Calculated properties

formula	space group	case	functional	remark	result	expt.
Fe2Ni3Pt4	Fmm2	-	PBEsol	-	net magnetization 1.02 μ_B/atom	-
ordered Mg0.25Zn0.75Te	Amm2	Cd incorporated on the Zn sublattice (site 1 of 2), x_Cd = 16.7%	HSE06	-	lattice constant a 4.436 Å; b lattice parameter 8.893 Å; c-axis lattice parameter 12.55 Å; avg. dopant–NN distance (4 neighbors) 2.801 Å; ΔV_atom/V_atom 2.541 %	-
wolframite-type MgMoO4	P2/c	Pb incorporated on the Mo sublattice, on 1 of 4 sublattice sites	PBEsol+SOC	-	total spin magnetic moment of the cell 1.999 μ_B; maximum atom-resolved spin moment 0.541 μ_B; maximum on-site orbital magnetic moment (absolute value) 0.002 μ_B	-
Ga2Al2Te3Se3	P1	-	LDA	doubtful: it includes the strain energy of another functional's geometry	heat of formation -0.47 eV/atom	-
UFeSi	Pnma	(010) face, d_slab = 7.7 Å	r2SCAN	-	average DOS within approximately ±0.2 eV of the Fermi level 1.292 states/eV per atom	-
V7W6	R-3m	(10-11) face, d_slab = 8.4 Å	SG4	doubtful: it includes the strain energy of another functional's geometry	specific surface energy 3.36 J m-2	-
PtSe2	R-3m	2D slab, 1-layer	optB88-vdW	doubtful: it includes the strain energy of another functional's geometry	heat of formation -0.24 eV/atom	-
TiMo3Ga2C2	P3m1	(11-20) surface, 4.5 Å film	r2SCAN+D3(BJ)-ATM	-	E_vac − E_F 3.87 eV	-
CdP2	Pna2_1	-	r2SCAN	-	theoretical widest gap in the density of states around E_F 1.620 eV; theoretical energy gap between occupied and unoccupied states 1.620 eV	CdP2 (P43212): band gap = 2.06 eV (single crystal, 300 K)
IrPdGe2	Pmn2_1	(100) face, d_slab = 10.9 Å	optB88-vdW	doubtful: it includes the strain energy of another functional's geometry	specific surface energy 1.63 J m-2	-
ordered WS0.25Te1.75	P3m1	neutral missing Te atom (site 7 of 7), vs. pure elements, 36 atoms/cell	PBEsol	doubtful: it includes the strain energy of another functional's geometry	E_form 2.45 eV	-
HfIr2Zn	Fm-3m	-	vdW-DF3-opt2	-	average DOS within approximately ±0.2 eV of the Fermi level 0.123 states/eV per atom	-
Sb2SSeTe	C2/m	2D slab, 2-layer stack	LDA	-	cleavage energy E_cl 0.23 J m-2	-
LaNiCu11	P-1	neutral missing Cu atom (next to 9 Cu, 2 La and 1 Ni), 26-atom supercell	mBEEF	-	average DOS within approximately ±0.4 eV of the Fermi level 0.378 states/eV per atom	-
TaCo6Ge6	P6/mmm	-	r2SCAN	-	lattice constant a 4.972 Å; c-axis lattice parameter 7.659 Å; crystal density 9.826 g/cc; mean nearest-neighbour distance 2.424 Å; minimum distance between any two atoms 2.387 Å	-
MnGe	P6/mmm	(10-11) face, d_slab = 10.8 Å	LDA	doubtful: it includes the strain energy of another functional's geometry	specific surface energy 2.51 J m-2	-